We ran OFR2 on the Y-Pd-Al compound YPd2Al (P6_3/mmc, #194) (at 12 GPa) and found that its mean atomic volume is 17 Å3/atom.
We ran r²SCAN+D3(BJ)+SOC on the Ta-Ru compound Ta2Ru (Fmmm, #69) and found that its mean atomic volume is 16 Å3/atom.
We ran LDA on gallium monosulfide (R-3m, #166) and found that its mean atomic volume is 21 Å3/atom. Experimentally, GaS (P63/mmc) has a volume of 21.57 Å³/atom (diffraction).
When MgLaScZrO (Pmmm, #47) is calculated with PBEsol, the mean atomic volume is 20 Å3/atom.
We ran PBEsol on the magnesium aluminum indium oxide Mg2Al3InO8 (Cm, #8) and found that its mean atomic volume is 9 Å3/atom.
We ran PET-OMAD-S (machine-learned potential) on GaAl5P3Bi3 (Pmm2, #25) and found that its mean atomic volume is 25 Å3/atom.
When AgCuMgSiTe4 (I-4, #82) is calculated with r²SCAN, the mean atomic volume is 29 Å3/atom.
We ran r²SCAN on BaCu2GeS3Se (P1, #1) (-2% biaxial strain in the (100) plane) and found that its mean atomic volume is 22 Å3/atom.
When the Nb-Mo compound NbMo (Fd-3m, #227) is calculated with PBEsol, the mean atomic volume is 16 Å3/atom.
We ran LDA on Zr2BTe (P6_3/mmc, #194) and found that its mean atomic volume is 18 Å3/atom.
We ran MS-B86bl on In2PAs (Pmn2_1, #31) and found that its mean atomic volume is 28 Å3/atom.
We ran PBEsol on Li2Tl2STe2Se (C2) and found that its mean atomic volume is 29 Å3/atom.
We ran r²SCAN+rVV10 on the lead scandium ruthenium oxide PbSc2RuO6 (R3, #146) (-1% biaxial strain in the (0001) plane) and found that its mean atomic volume is 12 Å3/atom.
We ran LC-ωPBE on the barium copper sulfide BaCu2S2 (I4_1/amd, #141) and found that its mean atomic volume is 25 Å3/atom. As measured, BaCu2S2 (Pnma) has a volume of 19.51 Å³/atom (diffraction).
When the barium magnesium sulfide BaMg2S3 (P-3m1, #164) is calculated with OFR2, the mean atomic volume is 21 Å3/atom.
When TiMoSiC3 (P3m1, #156) is calculated with PBEsol, the mean atomic volume is 12 Å3/atom.